Computed values

rhombohedral GaAlAsSb (R3m, #160)
functional: PBEsol
V/N: 25.8 A^3/atom

monoclinic Li₆F₅Br (P2/m, #10), pressurized to 6 GPa
functional: PBE
V/N: 10.0 A^3/atom

trigonal C₇Si₅ (P3m1, #156)
functional: GFN1-xTB (tight binding)
V/N: 10.9 A^3/atom

orthorhombic TiWSi₄ (Amm2, #38), (001) in-plane biaxial strain of -1.2%
functional: PBE
V/N: 13.9 A^3/atom

cubic germanium antimonide (F4̄3m, #216)
functional: MACE-MPA-0 (machine-learned potential)
V/N: 33.6 A^3/atom

orthorhombic HfMoO₅ (Pmn2₁, #31), uniaxial [010] strain of -1.2%
functional: SevenNet-l3i5+D3(BJ) (machine-learned potential)
V/N: 14.4 A^3/atom

tetragonal RuPdAl₂ (P4/mmm, #123)
functional: LDA
V/N: 13.3 A^3/atom

cubic MnCoAgSn (F4̄3m, #216)
functional: SevenNet-l3i5 (machine-learned potential)
V/N: 16.1 A^3/atom

monoclinic LuLaTa₂O₈ (P2, #3)
functional: SevenNet-l3i5 (machine-learned potential)
V/N: 13.3 A^3/atom

PbSn3Ge4 (Amm2)
functional: PBE
V/N: 30.7 A^3/atom

wurtzite boron nitride, uniaxial [112̄0] strain of -2.4%
functional: PET-OMAD-S (machine-learned potential)
V/N: 5.8 A^3/atom
lab value: unstrained BN (F-43m): volume 5.91 Å³/atom (diffraction)

hexagonal AgAuGa₂O₄ (P6̄m2, #187)
functional: MACE-MPA-0 (machine-learned potential)
V/N: 12.6 A^3/atom

tetragonal MgSnO₂ (P4mm, #99)
functional: LDA
V/N: 16.8 A^3/atom

In3GaN2As2 (P-4m2), -2% biaxial strain in the (100) plane
functional: PBEsol
V/N: 19.5 A^3/atom

cubic CaTaO₃ (Pm3̄m, #221)
functional: r2SCAN
V/N: 12.8 A^3/atom

monoclinic GaAlSb₂ (Pm, #6)
functional: PBEsol
V/N: 28.9 A^3/atom